According to optB86b-vdW, AlGa₂InP₄ in No. 115 (-0.5% biaxial strain in the (001) plane) has an atomic volume of 21.7 Å^3/atom.
At the r2SCAN level, Cu₄LiRh in No. 216 shows an atomic volume of 12.5 Å^3/atom.
At the PET-OMAD-S+D3(BJ) (machine-learned potential) level, rock-salt sodium chloride in No. 225 shows an atomic volume of 20.8 Å^3/atom. Measurements on it find a volume of 22.43 Å³/atom (diffraction).
According to r2SCAN, beta-zirconium monosilicide (+2% biaxial strain in the (010) plane) has an atomic volume of 18.2 Å^3/atom. Experimentally, unstrained ZrSi (Cmcm) has a volume of 17.49 Å³/atom (diffraction).
At the r2SCAN+SOC level, Zr₂P₂O in No. 12 shows an atomic volume of 18.9 Å^3/atom.
At the r2SCAN level, Al₂Ga₂P₂BiSb in No. 25 shows an atomic volume of 25.1 Å^3/atom.
At the BEEF-vdW level, Sc3FeO in Pm-3m shows an atomic volume of 16.6 Å^3/atom.
According to SevenNet-l3i5 (machine-learned potential), BiMgPbH in No. 129 has an atomic volume of 24.3 Å^3/atom.
At the MACE-MPA-0+D3(BJ) (machine-learned potential) level, Zn₄Cd₂S₂TeSe₃ in No. 5 shows an atomic volume of 24.5 Å^3/atom.
According to HSE12s, LaAgNiZn in R3m has an atomic volume of 20.7 Å^3/atom.
According to BEEF-vdW, ZrNi4Ga in F-43m has an atomic volume of 13.3 Å^3/atom.
At the PBEsol level, Mg2CoPtCu4 in I4/mmm (remark: not the ground state) shows an atomic volume of 12.9 Å^3/atom.
According to HSE06, Cu₄AgNb in No. 216 has an atomic volume of 13.6 Å^3/atom.
According to PBEsol, NbTiCAs in No. 186 has an atomic volume of 13.4 Å^3/atom.
According to vdW-DF-C09, SnAu₂S₃ in No. 9 has an atomic volume of 22.2 Å^3/atom.
At the HSE06 level, Ga₃AgAs₂Se₂ in No. 115 (+1.2% biaxial strain in the (110) plane) shows an atomic volume of 24.4 Å^3/atom.
At the r2SCAN level, Y4AsN3 in Pm-3m shows an atomic volume of 17.4 Å^3/atom.
According to HSE06, ZnCsSb in No. 187 has an atomic volume of 37.0 Å^3/atom.
According to r2SCAN, BiCa₂K₂As in No. 99 has an atomic volume of 37.0 Å^3/atom.
According to r2SCAN+D3(BJ), ZrSrSi₂O₇ in No. 63 has an atomic volume of 12.9 Å^3/atom. Experimentally, ZrSrSi2O7 (P21/c) has a volume of 13.28 Å³/atom (295 K, diffraction).
At the HSEsol+SOC level, NbTaBi₂O₈ in No. 3 shows an atomic volume of 12.9 Å^3/atom.
According to OFR2, Zn₃BeTe₄ in No. 121 (-2% biaxial strain in the (001) plane) has an atomic volume of 25.8 Å^3/atom.
At the r2SCAN+SOC level, Cs2ZrF6 in P-3m1 shows an atomic volume of 19.6 Å^3/atom. Experimentally, Cs2ZrF6 (P-3m1) has a volume of 19.81 Å³/atom (diffraction).
At the PET-OMAD-S (machine-learned potential) level, BeRb₂Cs₂AsP in No. 160 shows an atomic volume of 38.2 Å^3/atom.
At the r2SCAN level, CaSrBaF₆ in No. 44 shows an atomic volume of 16.4 Å^3/atom.
At the HSE12 level, MoHfP in No. 189 shows an atomic volume of 15.4 Å^3/atom.
According to LDA, InAgZr₂ in No. 65 has an atomic volume of 19.7 Å^3/atom.
According to PET-OMAD-S (machine-learned potential), Rh₃Ru in No. 47 has an atomic volume of 13.4 Å^3/atom.
At the r2SCAN+D4 level, HP1-silicon disulfide shows an atomic volume of 23.0 Å^3/atom. Experimentally, SiS2 (I-42d) has a volume of 21.34 Å³/atom (diffraction).
At the r2SCAN+D3(BJ)-ATM level, TaLaCa₂O₆ in No. 148 shows an atomic volume of 14.3 Å^3/atom.
At the PET-OMat-S (machine-learned potential) level, ZrRuTe in F-43m (+2.4% uniaxial strain along [111]) shows an atomic volume of 21.2 Å^3/atom.
According to MS0, RuV₃ in No. 71 has an atomic volume of 13.2 Å^3/atom.